Fe2Ge3 (P-4c2) by optB88-vdW → unit-cell parameter a 5.536 Å, c lattice constant 9.023 Å [measured: a = 5.599, c = 8.953 Å (single crystal, 298 K, single-crystal X-ray diffraction)]
cubic EuF2 by BLYP → unit-cell parameter a 5.938 Å [measured: a = 5.835 Å (CaF2 type, powder, 303 K, X-ray diffraction)]